According to DFT-LDA, ZnGa2PbN4 (space group Pmm2) has a calculated band gap of 0.00 eV.

According to r²SCAN+D3(BJ), ScLuTe3 (space group Cmc21) has a calculated smallest direct gap of 0.971 eV.

According to hybrid DFT (HSE06), CoNiCu8 (space group P2/m) has a density of states within about 0.2 eV of the Fermi level of 0.247 states/eV per atom, a spin polarisation near the Fermi level of -13.97 % and a largest spin moment on one atom of 2.235 μB.

According to HSE12s, Ru4CN2O (space group P2/m) has a calculated band gap of 0.00 eV.

At the DFT (PBEsol) level, Ag2Rh5 (space group I4/mmm) shows a lowest optical phonon at the zone centre (negative if imaginary) of 70.14 cm⁻¹.

According to DFT (r2SCAN), AuAg (space group P-3m1) has a resistivity at 300 K of 3.1 μΩ cm.

According to DFT-LDA, lithium aluminum telluride (space group I4/mcm) has a formation energy of -0.60 eV per atom.

At the SevenNet-l3i5 (machine-learned potential) level, RbIrSe2 (space group R3m) shows a formation energy of -0.56 eV per atom.

According to WC, Rh2CuAl (space group Fm-3m) (remark: doubtful: it includes the strain energy of another functional's geometry) has a formation energy of -0.51 eV per atom.

According to r²SCAN+rVV10, Ta4Mn (space group I4/m) has a calculated band gap of 0.00 eV.

According to DFT (r2SCAN), potassium hexafluorotantalate (space group R-3m) (on the lattice of TlTaF6) has a mean distance to the nearest neighbour of 2.038 Å and a mean distance from the K site to its 12 nearest neighbours of 3.058 Å.

According to hybrid DFT (HSE06), ordered In0.75Al0.25P0.75Sb0.25 (space group Pmm2) (+3% biaxial strain in the (100) plane) has a lowest optical phonon at the zone centre (negative if imaginary) of 65.08 cm⁻¹.

According to DFT (r2SCAN), γ-titanium aluminide (space group P4/mmm) (remark: without LO-TO splitting) has a highest zone-center phonon frequency of 331 cm⁻¹.

According to AM05, LiAu (space group P4/nmm) (2 + 2 superlattice) has a calculated band gap of 0.00 eV.

At the DFT (PBEsol) level, ordered AlP0.75Sb0.25 (space group P3m1) (on the lattice of Ga4P3Sb) (remark: without LO-TO splitting) shows a highest zone-center phonon frequency of 454 cm⁻¹.

At the r²SCAN+SOC level, RuSn (space group Pm-3m) shows a volume of 16.5 Å³ per atom.

At the MS2 level, CdSc2O4 (space group P-42m) (on the lattice of CdGa2O4) shows a calculated smallest direct gap of 3.228 eV.

At the hybrid DFT (HSE06) level, CuAg3 (space group P-6m2) shows a formation energy of 0.07 eV per atom.

Measurements on unstrained Cu2O (Pn-3m) find a volume of 12.96 Å³/atom (diffraction). At the SCAN+rVV10 level, dicopper oxide (space group Pn-3m) (+3% biaxial strain in the (111) plane) shows a volume of 12.7 Å³ per atom.

At the PET-OMat-S (machine-learned potential) level, CrB-type niobium monoboride (space group Cmcm) (+4.5% biaxial strain in the (010) plane) (remark: without LO-TO splitting) shows a highest zone-center phonon frequency of 526 cm⁻¹.

At the TASK level, In2BAlAs4 (space group R3m) shows a density of states within about 0.2 eV of the Fermi level of 0.031 states/eV per atom.

According to r²SCAN+SOC, Y2CoRu3P4 (space group C222) has a density of states within about 0.2 eV of the Fermi level of 0.460 states/eV per atom.

When ScCl3 (R-3) is measured, the volume is 26.11 Å³/atom (293 K, diffraction). At the HSE06+D3 level, scandium(III) chloride (space group R-3) shows a volume of 27.0 Å³ per atom.

According to DFT (PBEsol), Hf2AlSi2 (space group Immm) (-0.8% biaxial strain in the (010) plane) has a density of states within about 0.2 eV of the Fermi level of 0.394 states/eV per atom, an energy relative to the unstrained cell of 1.806 meV/atom and a mean in-plane stress, positive in tension of -2.153 GPa.